Calculated properties

Pb2Ti3O8 (C2/m)
functional: DFT (r2SCAN)
lattice parameter a: 12.34 Å
unit-cell parameter b: 6.024 Å
lattice parameter c: 5.155 Å
density: 6.317 g/cm³
average distance from each atom to its closest neighbor: 2.003 Å
lattice parameter β (conventional cell): 109.7 °

K₂Ti₄O₉ (C2/m), -2.4% [010] uniaxial strain
functional: hybrid DFT (HSE06)
lattice parameter a: 18.69 Å
unit-cell parameter b: 3.675 Å
lattice parameter c: 12.09 Å
density: 3.453 g/cm³
average distance from each atom to its closest neighbor: 1.929 Å
shortest bond length from K to its first coordination sphere: 2.678 Å
measured: K2Ti4O9 (C2/m): a = 18.25, b = 3.79, c = 12.01 Å (on the paper's own axes)

SiO₂ (P6₂22), +1.6% [0001] uniaxial strain
functional: DFT (r2SCAN)
lattice parameter a: 5.029 Å
lattice parameter c: 5.633 Å
density: 2.426 g/cm³
average distance from each atom to its closest neighbor: 1.610 Å
shortest bond length from O to its first coordination sphere: 1.610 Å
first-shell O bond distance (max.): 1.610 Å
measured: unstrained SiO2 (high quartz (hexagonal), P6222): a = 5.01, c = 5.47 Å (high-temperature form); unstrained SiO2 (high quartz, P6222): density 2.52 g/cm³ (theoretical density, high-temperature phase)

K₂PdS₂ (Cmc2₁)
functional: DFT (r2SCAN)
lattice parameter a: 3.624 Å
unit-cell parameter b: 11.58 Å
lattice parameter c: 11.88 Å
density: 3.315 g/cm³
average distance from each atom to its closest neighbor: 2.701 Å

SrPd₂SnP (I4mm), +2.4% (001) biaxial strain
functional: DFT (r2SCAN)
lattice parameter a: 4.561 Å
lattice parameter c: 10.12 Å
density: 7.097 g/cm³
average distance from each atom to its closest neighbor: 2.679 Å
shortest bond length from Sn to its first coordination sphere: 2.643 Å
first-shell Sn bond distance (max.): 2.694 Å

ordered In₀.₂Ga₀.₈P₀.₆Sb₀.₄ (Imm2), +1.6% [001] uniaxial strain
functional: hybrid DFT (HSE06)
lattice parameter a: 4.071 Å
unit-cell parameter b: 4.094 Å
lattice parameter c: 29.67 Å
density: 4.904 g/cm³
average distance from each atom to its closest neighbor: 2.476 Å
shortest bond length from In to its first coordination sphere: 2.556 Å

Ti₃Fe₄Ga (P4/mmm)
functional: DFT (r2SCAN)
lattice parameter a: 2.930 Å
lattice parameter c: 11.55 Å
density: 7.311 g/cm³
average distance from each atom to its closest neighbor: 2.511 Å

Ag2GeSiTe4 (Fmm2)
functional: DFT (r2SCAN)
lattice parameter a: 8.274 Å
unit-cell parameter b: 9.848 Å
lattice parameter c: 12.07 Å
density: 5.585 g/cm³
average distance from each atom to its closest neighbor: 2.634 Å

IrCr₂SbO₈ (Cmmm)
functional: DFT (r2SCAN)
remark: doubtful
lattice parameter a: 6.368 Å
unit-cell parameter b: 6.453 Å
lattice parameter c: 6.141 Å
density: 7.185 g/cm³
average distance from each atom to its closest neighbor: 1.956 Å
shortest bond length from Cr to its first coordination sphere: 1.953 Å

Cu₃IrIn₈ (Pm3̄m), at 1.5 GPa
functional: DFT (r2SCAN)
lattice parameter a: 6.277 Å
density: 8.740 g/cm³
average distance from each atom to its closest neighbor: 2.716 Å
shortest bond length from Cu to its first coordination sphere: 2.716 Å
first-shell Cu bond distance (max.): 2.716 Å
relative volume variation: -1.806 %

SrMg₂Hg₆ (Immm), +3.6% (001) biaxial strain
functional: DFT (r2SCAN)
lattice parameter a: 4.012 Å
unit-cell parameter b: 8.616 Å
lattice parameter c: 13.53 Å
density: 9.513 g/cm³
average distance from each atom to its closest neighbor: 2.939 Å
shortest bond length from Hg to its first coordination sphere: 2.851 Å

V₅Ru₂Fe (I4/mmm), +1% [001] uniaxial strain
functional: DFT (r2SCAN)
lattice parameter a: 4.146 Å
lattice parameter c: 11.95 Å
density: 8.294 g/cm³
average distance from each atom to its closest neighbor: 2.532 Å
shortest bond length from V to its first coordination sphere: 2.516 Å
first-shell V bond distance (max.): 3.120 Å

Ti₃MoAlCo (Amm2)
functional: DFT (r2SCAN)
lattice parameter a: 6.141 Å
unit-cell parameter b: 4.455 Å
lattice parameter c: 13.31 Å
density: 5.936 g/cm³
average distance from each atom to its closest neighbor: 2.648 Å

IrCo₅Ni (Cmmm), +2% (100) biaxial strain
functional: DFT (PBEsol)
lattice parameter a: 3.470 Å
unit-cell parameter b: 24.98 Å
lattice parameter c: 3.600 Å
density: 11.61 g/cm³
average distance from each atom to its closest neighbor: 2.459 Å
shortest bond length from Co to its first coordination sphere: 2.430 Å

Cd₆S₅Se (P31m)
functional: DFT (r2SCAN)
lattice parameter a: 7.268 Å
lattice parameter c: 6.825 Å
density: 4.861 g/cm³
average distance from each atom to its closest neighbor: 2.556 Å

WV₂C (Cmcm)
functional: DFT (r2SCAN)
lattice parameter a: 3.024 Å
unit-cell parameter b: 8.668 Å
lattice parameter c: 6.900 Å
density: 10.93 g/cm³
average distance from each atom to its closest neighbor: 2.209 Å
shortest bond length from V to its first coordination sphere: 2.155 Å

Ti₆MoAl₅ (Cmmm)
functional: DFT (r2SCAN)
lattice parameter a: 4.518 Å
unit-cell parameter b: 13.55 Å
lattice parameter c: 6.247 Å
density: 4.499 g/cm³
average distance from each atom to its closest neighbor: 2.711 Å

NiRh₂Al₃ (P3̄m1)
functional: DFT (r2SCAN)
lattice parameter a: 4.167 Å
lattice parameter c: 5.119 Å
density: 7.451 g/cm³
average distance from each atom to its closest neighbor: 2.531 Å

Ca₂Ta₂O₇ (C2/m)
functional: hybrid DFT (HSE06)
lattice parameter a: 6.684 Å
unit-cell parameter b: 9.772 Å
lattice parameter c: 5.544 Å
density: 5.172 g/cm³
average distance from each atom to its closest neighbor: 1.942 Å
lattice parameter β (conventional cell): 100.7 °

C₈H₁₆N₂O₈S₂ (P1̄), at 3 GPa
functional: HSE06+D3
lattice parameter a: 5.124 Å
unit-cell parameter b: 6.214 Å
lattice parameter c: 9.942 Å
density: 1.881 g/cm³
average distance from each atom to its closest neighbor: 1.140 Å
shortest bond length from H to its first coordination sphere: 1.023 Å
measured: C8H16N2O8S2 (P-1): a = 5.275, b = 6.651, c = 10.44 Å (single crystal, 295 K, single-crystal X-ray diffraction, on the paper's own axes)

Ir7Pt (Fmm2), +1.5% uniaxial strain along [001]
functional: DFT (r2SCAN)
lattice parameter a: 5.455 Å
unit-cell parameter b: 8.894 Å
lattice parameter c: 9.616 Å
density: 21.93 g/cm³
average distance from each atom to its closest neighbor: 2.714 Å
shortest bond length from Pt to its first coordination sphere: 2.727 Å

CsGeTaS₅ (P1̄), +3.6% (001) biaxial strain
functional: DFT (r2SCAN)
lattice parameter a: 7.342 Å
unit-cell parameter b: 7.741 Å
lattice parameter c: 9.218 Å
density: 3.950 g/cm³
average distance from each atom to its closest neighbor: 2.418 Å
shortest bond length from Ta to its first coordination sphere: 2.290 Å
measured: CsGeTaS5 (P-1): a = 7.012, b = 7.202, c = 9.267 Å (cell quoted from ICSD entry 417875, on the paper's own axes); unstrained CsGeTaS5 (triclinic, P-1): density 4.363 g/cm³ (calculated from X-ray cell)

Sc₃RuIr₂Al₃ (P6̄2m), -1.2% [0001] uniaxial strain
functional: DFT (r2SCAN)
lattice parameter a: 7.357 Å
lattice parameter c: 3.193 Å
density: 7.780 g/cm³
average distance from each atom to its closest neighbor: 2.664 Å
shortest bond length from Sc to its first coordination sphere: 2.775 Å
first-shell Sc bond distance (max.): 3.193 Å

ordered Ga₀.₆₂₅Al₀.₃₇₅P₀.₆₂₅As₀.₃₇₅ (Pm)
functional: DFT (r2SCAN)
lattice parameter a: 7.934 Å
unit-cell parameter b: 3.911 Å
lattice parameter c: 11.12 Å
density: 3.893 g/cm³
average distance from each atom to its closest neighbor: 2.348 Å
lattice parameter β (conventional cell): 91.07 °

Mg₂GeO₄ (I4̄2d), +3% (001) biaxial strain
functional: hybrid DFT (HSE06)
lattice parameter a: 7.317 Å
lattice parameter c: 6.515 Å
density: 3.527 g/cm³
average distance from each atom to its closest neighbor: 1.824 Å
shortest bond length from Ge to its first coordination sphere: 1.761 Å
first-shell Ge bond distance (max.): 1.761 Å
measured: unstrained Mg2GeO4 (olivine, Pnma): density 4.029 g/cm³ (single crystal, 298 K)

Ca₃Ga₃Si₂SbO₁₄ (P321), +1.5% (0001) biaxial strain
functional: hybrid DFT (HSE06)
lattice parameter a: 8.252 Å
lattice parameter c: 4.944 Å
density: 4.165 g/cm³
average distance from each atom to its closest neighbor: 1.824 Å
shortest bond length from Ga to its first coordination sphere: 1.834 Å
first-shell Ga bond distance (max.): 1.864 Å

ordered BiSbSe₁.₅Te₁.₅ (R3m)
functional: r2SCAN+rVV10
lattice parameter a: 4.221 Å
lattice parameter c: 60.21 Å
density: 6.869 g/cm³
average distance from each atom to its closest neighbor: 2.963 Å

Au₇Ag₂In₂ (Immm)
functional: DFT (r2SCAN)
lattice parameter a: 3.981 Å
unit-cell parameter b: 8.200 Å
lattice parameter c: 12.80 Å
density: 14.50 g/cm³
average distance from each atom to its closest neighbor: 2.845 Å

La₂YBiTe₂ (Imm2), +1.2% [001] uniaxial strain
functional: DFT (r2SCAN)
lattice parameter a: 4.509 Å
unit-cell parameter b: 6.463 Å
lattice parameter c: 13.84 Å
density: 6.844 g/cm³
average distance from each atom to its closest neighbor: 3.185 Å
shortest bond length from Te to its first coordination sphere: 3.147 Å

ordered W₀.₅Mo₀.₅S₀.₅Se₁.₅ (P2₁/m), at 1.5 GPa
functional: r2SCAN+D3(BJ)
lattice parameter a: 5.632 Å
unit-cell parameter b: 3.254 Å
lattice parameter c: 12.65 Å
density: 7.860 g/cm³
average distance from each atom to its closest neighbor: 2.458 Å
shortest bond length from Mo to its first coordination sphere: 2.407 Å

VIrRhCo (Pmmm), at 8 GPa
functional: DFT (r2SCAN)
lattice parameter a: 3.572 Å
unit-cell parameter b: 3.706 Å
lattice parameter c: 3.728 Å
density: 13.62 g/cm³
average distance from each atom to its closest neighbor: 2.574 Å
shortest bond length from Co to its first coordination sphere: 2.574 Å

YSc₃Pd₈Cu₄ (Immm)
functional: DFT (r2SCAN)
lattice parameter a: 5.802 Å
unit-cell parameter b: 7.433 Å
lattice parameter c: 11.62 Å
density: 8.811 g/cm³
average distance from each atom to its closest neighbor: 2.731 Å
shortest bond length from Cu to its first coordination sphere: 2.707 Å